Computed values

compound, space group, theory, remark, result, measured
ordered Al0.25In0.75Sb, "P-43m, no. 215", PET-OMAD-S+D3(BJ) (machine-learned potential), -, G_H 21.90 GPa; polycrystalline Young's modulus (Hill) 57.37 GPa; mixing enthalpy with respect to F-43m InSb and F-43m AlSb 4.533 meV per atom; ν_H 0.310; Vickers hardness (empirical model) 3.306 GPa; polycrystalline P-wave velocity 3.776 km/s, -
In10AlGaN12, "I-42m, no. 121", PET-OMat-S (machine-learned potential), -, G_H 60.88 GPa; polycrystalline Young's modulus (Hill) 157.5 GPa; maximum zone-centre vibrational frequency of the computational cell 592.6 1/cm; mixing enthalpy with respect to P-4m2 In5AlN6 and P-4m2 In5GaN6 -0.086 meV per atom; ν_H 0.293; Vickers hardness (empirical model) 9.193 GPa, -
Y2AlN3, Immm, PET-OMat-S (machine-learned potential), -, G_H 89.73 GPa; polycrystalline Young's modulus (Hill) 227.3 GPa, -
Ni2Cu3, "C2/m, no. 12", EAM (force field), -, G_H 61.28 GPa; polycrystalline Young's modulus (Hill) 162.3 GPa; ν_H 0.325; polycrystalline P-wave velocity 5.181 km/s; S-wave velocity of the polycrystalline material 2.640 km/s; Debye temperature from elastic constants 388.7 K, -
GaAl3SbAs3, "Pm, no. 6", PET-MAD-S 1.6 (machine-learned potential), -, G_H 36.06 GPa; polycrystalline Young's modulus (Hill) 90.91 GPa; maximum zone-centre vibrational frequency of the computational cell 366.8 1/cm; mixing enthalpy with respect to Pm GaAl3Sb4 and Pm GaAl3As4 28.11 meV per atom; ν_H 0.261; Vickers hardness (empirical model) 5.446 GPa, -
In2Ga3AlSb3As3, "Cm, no. 8", MACE-MPA-0+D3(BJ) (machine-learned potential), -, G_H 25.30 GPa; polycrystalline Young's modulus (Hill) 65.93 GPa; maximum zone-centre vibrational frequency of the computational cell 326.2 1/cm; mixing enthalpy with respect to Cm In2Ga3AlAs6 and Cm In2Ga3AlSb6 19.78 meV per atom; ν_H 0.303; Vickers hardness (empirical model) 3.821 GPa, -
VWGe2Si2, Cmmm, PET-OMat-S (machine-learned potential), -, G_H 126.8 GPa; polycrystalline Young's modulus (Hill) 304.6 GPa; ν_H 0.201; polycrystalline P-wave velocity 6.318 km/s; S-wave velocity of the polycrystalline material 3.865 km/s; Debye temperature from elastic constants 524.4 K, -
Ti3InO6, R3, SevenNet-0 (machine-learned potential), -, G_H 45.69 GPa; polycrystalline Young's modulus (Hill) 120.0 GPa; maximum zone-centre vibrational frequency of the computational cell 505.9 1/cm; mixing enthalpy with respect to R-3c In2O3 and R-3c Ti2O3 33.89 meV per atom, -
Si2SnC, P31m, DFT-PBEsol, -, G_H 69.21 GPa; polycrystalline Young's modulus (Hill) 171.8 GPa; C11 211.3 GPa; C12 65.72 GPa; C13 52.75 GPa; C33 231.1 GPa, -
ordered In0.5Al1.5O3, "R3, no. 146", DFT-PBEsol, -, G_H 116.0 GPa; polycrystalline Young's modulus (Hill) 294.6 GPa; C11 406.4 GPa; C12 160.4 GPa; C13 111.2 GPa; C33 355.3 GPa, -
Ag10SbPS8, "Cm, no. 8", SevenNet-0 (machine-learned potential), -, G_H 6.11 GPa; polycrystalline Young's modulus (Hill) 16.62 GPa; maximum zone-centre vibrational frequency of the computational cell 409.3 1/cm; mixing enthalpy with respect to Cmc21 Ag5SbS4 and Cmc21 Ag5PS4 0.938 meV per atom; ν_H 0.359; polycrystalline P-wave velocity 2.255 km/s, -
antiferrodistortive strontium titanium oxide, -, DFT-PBEsol, -, G_H 98.78 GPa; polycrystalline Young's modulus (Hill) 251.0 GPa; C11 319.9 GPa; C12 92.76 GPa; C13 119.1 GPa; C33 344.1 GPa, "SrTiO3 (Pm-3m): Young's modulus 285 GPa; SrTiO3 (perovskite, Pm-3m): shear modulus 117 GPa (isotropic aggregate value)"
Hg4Zn4SeS3Te4, "Pm, no. 6", Stillinger-Weber (force field), -, G_H 19.31 GPa; polycrystalline Young's modulus (Hill) 52.95 GPa; maximum zone-centre vibrational frequency of the computational cell 416.9 1/cm; mixing enthalpy with respect to R3m HgZnSTe and R3m HgZnSeTe 2.064 meV per atom, -
Na4Ag4Se2TeS, "I4mm, no. 107", PET-OMAD-S (machine-learned potential), -, G_H 15.58 GPa; polycrystalline Young's modulus (Hill) 40.99 GPa; maximum zone-centre vibrational frequency of the computational cell 196.1 1/cm; mixing enthalpy with respect to P4mm Na2Ag2SeTe and P4mm Na2Ag2SeS 7.042 meV per atom, -
AuGaAl, "F-43m, no. 216", PET-OMat-S (machine-learned potential), -, G_H 13.87 GPa; polycrystalline Young's modulus (Hill) 39.44 GPa; C11 93.40 GPa; C12 79.26 GPa; C44 21.73 GPa; ν_H 0.422, -
ordered InAs0.5P0.5, "P3m1, no. 156", DFT-PBE, -, G_H 26.92 GPa; polycrystalline Young's modulus (Hill) 69.03 GPa; C11 91.65 GPa; C12 38.44 GPa; C13 27.32 GPa; C33 106.3 GPa, -
AgCuAl, P3m1, EAM (force field), -, G_H 37.21 GPa; polycrystalline Young's modulus (Hill) 101.2 GPa; C11 180.6 GPa; C12 95.32 GPa; C13 84.28 GPa; C33 192.5 GPa, -
Ta3W2Cr3N4, "P4mm, no. 99", PET-OMat-S (machine-learned potential), -, G_H 152.6 GPa; polycrystalline Young's modulus (Hill) 393.0 GPa; C11 520.0 GPa; C12 299.9 GPa; C13 162.7 GPa; C33 505.9 GPa, -
CaIrS3, "Cmcm, no. 63", SevenNet-l3i5 (machine-learned potential), -, G_H 29.05 GPa; polycrystalline Young's modulus (Hill) 78.33 GPa; maximum zone-centre vibrational frequency of the computational cell 384.3 1/cm; ν_H 0.348; polycrystalline P-wave velocity 4.660 km/s; S-wave velocity of the polycrystalline material 2.250 km/s, -
PZT 50/50 (Pb2ZrTiO6), "Amm2, no. 38", MACE-MPA-0 (machine-learned potential), -, G_H 25.23 GPa; polycrystalline Young's modulus (Hill) 67.01 GPa; ν_H 0.328; polycrystalline P-wave velocity 3.689 km/s; S-wave velocity of the polycrystalline material 1.866 km/s; Debye temperature from elastic constants 253.2 K, "PbZr0.5Ti0.5O3 (alloy): shear modulus 30 GPa (ceramic, sample possibly porous)"
Bi2GaSbTe6, "Cm, no. 8", MACE-MPA-0 (machine-learned potential), -, G_H 7.38 GPa; polycrystalline Young's modulus (Hill) 19.83 GPa; maximum zone-centre vibrational frequency of the computational cell 139.0 1/cm; ν_H 0.343; polycrystalline P-wave velocity 2.143 km/s; S-wave velocity of the polycrystalline material 1.047 km/s, -
Ti2NbN3, Immm, PET-OMat-S (machine-learned potential), -, G_H 139.3 GPa; polycrystalline Young's modulus (Hill) 358.5 GPa; ν_H 0.286; polycrystalline P-wave velocity 8.585 km/s; S-wave velocity of the polycrystalline material 4.697 km/s; Debye temperature from elastic constants 721.2 K, -
zinc metasilicate (ZnSiO3), "R32, no. 155", rigid-ion Morse (force field), -, G_H 73.54 GPa; polycrystalline Young's modulus (Hill) 198.5 GPa; C11 344.5 GPa; C12 187.6 GPa; C13 110.3 GPa; C33 473.0 GPa, -
PdNiSi2, "Pmn21, no. 31", SevenNet-0 (machine-learned potential), doubtful: it relaxed to a cell whose proportions differ from the given one's by over 8%, G_H 39.44 GPa; polycrystalline Young's modulus (Hill) 108.8 GPa; ν_H 0.379; polycrystalline P-wave velocity 5.464 km/s; S-wave velocity of the polycrystalline material 2.411 km/s; Debye temperature from elastic constants 340.0 K, -
InGa2Sb3, Imm2, PET-MAD-S 1.6 (machine-learned potential), -, G_H 25.57 GPa; polycrystalline Young's modulus (Hill) 64.56 GPa; ν_H 0.262; Vickers hardness (empirical model) 3.861 GPa; polycrystalline P-wave velocity 3.778 km/s; S-wave velocity of the polycrystalline material 2.145 km/s, -
Cu3AgI4, "P-43m, no. 215", DFT-PBEsol, -, G_H 12.77 GPa; polycrystalline Young's modulus (Hill) 35.01 GPa; maximum zone-centre vibrational frequency of the computational cell 151.0 1/cm; mixing enthalpy with respect to F-43m CuI and F-43m AgI 9.992 meV per atom, -
Ni2Cu3Al5, "Cm, no. 8", PET-OMat-S (machine-learned potential), -, G_H 67.85 GPa; polycrystalline Young's modulus (Hill) 172.3 GPa, -
RuCu2Al6, "P-3m1, no. 164", PET-MAD-S 1.6 (machine-learned potential), -, G_H 48.70 GPa; polycrystalline Young's modulus (Hill) 126.5 GPa; C11 173.1 GPa; C12 79.65 GPa; C13 64.61 GPa; C33 179.9 GPa, -
Te3Se5, "Pm-3m, no. 221", PET-OMAD-S (machine-learned potential), -, G_H 19.76 GPa; polycrystalline Young's modulus (Hill) 54.16 GPa; C11 131.2 GPa; C12 39.09 GPa; C44 10.28 GPa; maximum zone-centre vibrational frequency of the computational cell 184.2 1/cm, -
Mg2Hg2SeS3, "Fmm2, no. 42", PET-OMat-S+D3(BJ) (machine-learned potential), -, G_H 14.68 GPa; polycrystalline Young's modulus (Hill) 40.43 GPa; maximum zone-centre vibrational frequency of the computational cell 354.9 1/cm; mixing enthalpy with respect to P-4m2 MgHgS2 and P-4m2 MgHgSe2 2.683 meV per atom; ν_H 0.377; polycrystalline P-wave velocity 3.775 km/s, -
copper indium diselenide (CuInSe2), "P3m1, no. 156", DFT-PBEsol, doubtful, G_H 17.16 GPa; polycrystalline Young's modulus (Hill) 47.09 GPa; C11 87.80 GPa; C12 56.76 GPa; C13 37.74 GPa; C33 111.0 GPa, "CuInSe2 (I-42d): shear modulus 21.81 GPa (polycrystal, 295 K, from pulse-echo speeds of sound); CuInSe2 (chalcopyrite, I-42d): Young's modulus 68.8 GPa (ultrasound)"
HfTa2C3, "I4/mmm, no. 139", MACE-MPA-0 (machine-learned potential), -, G_H 231.0 GPa; polycrystalline Young's modulus (Hill) 566.0 GPa; C11 645.6 GPa; C12 230.8 GPa; C13 155.7 GPa; C33 713.9 GPa, -